DFT results

Ta2NbV2N5 (space group P3m1), W substituting for V (site 1 of 2), 1 in 8 by HSE06 hybrid DFT (remark: doubtful: it includes the strain energy of another functional's geometry) -> substitution energy 1.6 eV
Ga2Al5BAs8 (space group Fmm2), neutral As vacancy (site 2 of 4), 32-atom cell by BEEF-vdW -> largest spin moment on one atom 0.072 μB
PbCl2-type calcium fluoride, Na at the Ca position (Na_Ca), substitution level 1/8 by r2SCAN meta-GGA -> lattice constant a 5.922 Å, lattice constant b 3.544 Å, lattice constant c 7.007 Å, mean distance from the doped site to its 7 nearest neighbours 2.399 Å, change in volume per atom -0.118 %
Al6Ge5 (space group R-3c, no. 167), Sb at the Ge position (Sb_Ge) (6-fold site), substitution level 1/30 by PBEsol+D3 (remark: doubtful: it includes the strain energy of another functional's geometry) -> substitution energy 0.6 eV
Cu2O3 (dicopper trioxide) (space group Fdd2, no. 43), (110) face, 3.7 Å thick film by mBEEF -> ionization potential 6.8 eV
InPd2Zr3 (space group P4/mmm, no. 123), (110) face, 4.4 Å thick film by r²SCAN+rVV10 -> work function 3.8 eV
MgCoO3 (space group R-3), (0001) surface, 18.0 Å film by r2SCAN meta-GGA -> magnetic moment 0.2 μB/atom
body-centered tetragonal gallium, (101) face, 9.5 Å thick film by HSE12s -> calculated band gap 0.0 eV [measured: bulk Ga (Cmce): band gap 0 eV (a metal, no gap)]
Al5P3As2 (space group C2), neutral P vacancy (site 1 of 2), 30-atom cell by HSE06 hybrid DFT -> calculated widest gap near the Fermi level 0.990 eV, calculated gap between filled and empty levels 0.571 eV, net spin moment of the cell 1 μB, largest spin moment on one atom 0.075 μB
PdRb2H2 (space group I4/mmm, no. 139), (001) face, 6.3 Å thick film by r²SCAN+rVV10+SOC -> ionization potential 1.8 eV
ZrS3 (zirconium trisulfide), two-dimensional structure by HSEsol -> electron affinity 4.7 eV
ZnSr2Sb2 (space group Ibam, no. 72), Ge at the Sb position (Ge_Sb), substitution level 1/12 by HSE06 hybrid DFT -> substitution energy 1.8 eV
Au7Al3 (space group P63mc), Cd substituting for Al, 1 in 12 by r²SCAN+SOC (remark: doubtful: it includes the strain energy of another functional's geometry) -> substitution energy 0.7 eV
Al3Ga4Sb7 (space group P1, no. 1), neutral Al-on-Ga antisite defect (Al_Ga) (site 2 of 2), 28 atoms per supercell by PBE0 -> calculated widest gap near the Fermi level 1.937 eV, calculated gap between filled and empty levels 1.937 eV
Pt2Co (space group I4/mmm, no. 139), (110) face, 9.6 Å thick film by HSE03 (remark: doubtful: it includes the strain energy of another functional's geometry) -> surface energy 2.0 J/m2
Sn2S2TeSe (space group Pmc2_1, no. 26) by rev-vdW-DF2 -> formation energy -0.3 eV/atom